Simulation summary

According to derived from a Pourbaix diagram (r2SCAN, with tabulated energies of ions and oxides), TlMo₃S₃ in P6₃/m has a worst-case Pourbaix instability ΔG_pbx normalised per molybdenum atom (pH = 0, E = −0.2 to 0.2 V) of 0.96 eV.

According to derived from a Pourbaix diagram (r2SCAN, with tabulated energies of ions and oxides), CuMo₃Se₃ in P6₃/m has a worst-case Pourbaix instability ΔG_pbx normalised per molybdenum atom (pH = 0, E = −0.2 to 0.2 V) of 1.13 eV.